First-principles data

HSE run on rhombohedral bismuth ferrite finished: a-axis length = 5.577 Å, lattice constant c = 13.98 Å, mass density = 8.276 g/cc, mean nearest-neighbour distance = 2.002 Å, minimum first-shell distance around Bi = 2.234 Å, maximum distance from Bi to its first-shell neighbors = 2.552 Å; vs lab value: a = 5.58, c = 13.867 Å (rhombohedrally distorted perovskite, bulk, hexagonal axes), density 8.4 g/cm³
r²SCAN run on Hg2SSe [I-42d] finished: a-axis length = 6.057 Å, lattice constant c = 12.10 Å, mass density = 7.667 g/cc, mean nearest-neighbour distance = 2.597 Å, mean nearest-neighbour (NN) distance of mercury for a coordination number of 4 = 2.622 Å
r²SCAN run on KSrCO3F [P-6m2] finished: a-axis length = 5.252 Å, lattice constant c = 4.716 Å, mass density = 3.032 g/cc, mean nearest-neighbour distance = 1.832 Å; vs lab value: a = 5.26, c = 4.696 Å
HSE06+D3 run on Se2S [C2] finished: a-axis length = 7.824 Å, b-axis length = 4.765 Å, lattice constant c = 4.714 Å, mass density = 3.591 g/cc, mean nearest-neighbour distance = 2.201 Å, angle between the a and c axes of the conventional cell = 90.29 °
GGA-PBEsol run on tantala [Cmmm] finished: a-axis length = 3.845 Å, b-axis length = 13.02 Å, lattice constant c = 3.865 Å, mass density = 7.585 g/cc, mean nearest-neighbour distance = 1.936 Å, minimum first-shell distance around Ta = 1.903 Å; vs lab value: Ta2O5 (β (orthorhombic)): density 8.18 g/cm³ (296 K)
r²SCAN run on SrYAl4 [F-43m] finished: a-axis length = 8.037 Å, mass density = 3.639 g/cc, mean nearest-neighbour distance = 2.998 Å, minimum first-shell distance around Al = 2.830 Å, maximum distance from Al to its first-shell neighbors = 2.853 Å
r²SCAN run on NaLi2BiBr6 [R-3] finished: a-axis length = 6.980 Å, lattice constant c = 20.81 Å, mass density = 4.116 g/cc, mean nearest-neighbour distance = 2.744 Å, minimum first-shell distance around Na = 2.965 Å, maximum distance from Na to its first-shell neighbors = 2.965 Å
r²SCAN run on Nb3Pd [Cmmm] finished: a-axis length = 3.420 Å, b-axis length = 4.415 Å, lattice constant c = 9.057 Å, mass density = 9.353 g/cc, mean nearest-neighbour distance = 2.772 Å, mean nearest-neighbour (NN) distance of niobium for a coordination number of 14 = 3.014 Å
r²SCAN run on MgGa2SiN4 [I-42m], +3% (001) biaxial strain finished: a-axis length = 4.676 Å, lattice constant c = 8.175 Å, mass density = 4.605 g/cc, mean nearest-neighbour distance = 1.854 Å, minimum first-shell distance around Si = 1.757 Å, maximum distance from Si to its first-shell neighbors = 1.757 Å
r²SCAN run on InAl4P3As2 [R3m], under 3 GPa finished: a-axis length = 3.943 Å, lattice constant c = 48.33 Å, mass density = 3.564 g/cc, mean nearest-neighbour distance = 2.376 Å, minimum first-shell distance around In = 2.472 Å, maximum distance from In to its first-shell neighbors = 2.595 Å
r²SCAN run on Al2PSb [P3m1], -3% uniaxial strain along [11-20] finished: a-axis length = 4.099 Å, lattice constant c = 6.818 Å, mass density = 3.530 g/cc, mean nearest-neighbour distance = 2.441 Å, minimum first-shell distance around P = 2.377 Å, maximum distance from P to its first-shell neighbors = 2.469 Å
r²SCAN run on Ti2TaBi [P4/mmm] finished: a-axis length = 3.505 Å, lattice constant c = 6.135 Å, mass density = 10.70 g/cc, mean nearest-neighbour distance = 2.893 Å
r2SCAN+rVV10 run on CH4 [C2/c], at 8 GPa finished: a-axis length = 6.289 Å, b-axis length = 3.305 Å, lattice constant c = 6.197 Å, mass density = 0.953 g/cc, mean nearest-neighbour distance = 1.081 Å
r²SCAN run on Ga3NP2 [I-4m2] finished: a-axis length = 3.651 Å, lattice constant c = 15.26 Å, mass density = 4.655 g/cc, mean nearest-neighbour distance = 2.192 Å, minimum first-shell distance around N = 2.076 Å, maximum distance from N to its first-shell neighbors = 2.076 Å
r²SCAN run on MoPdNi2Ge2 [P4mm], -1.5% strain applied along the [001] axis finished: a-axis length = 3.630 Å, lattice constant c = 6.151 Å, mass density = 9.526 g/cc, mean nearest-neighbour distance = 2.411 Å, minimum first-shell distance around Pd = 2.457 Å, maximum distance from Pd to its first-shell neighbors = 3.190 Å
r²SCAN run on Na3HF2 [Immm] finished: a-axis length = 3.291 Å, b-axis length = 4.642 Å, lattice constant c = 9.869 Å, mass density = 2.379 g/cc, mean nearest-neighbour distance = 2.305 Å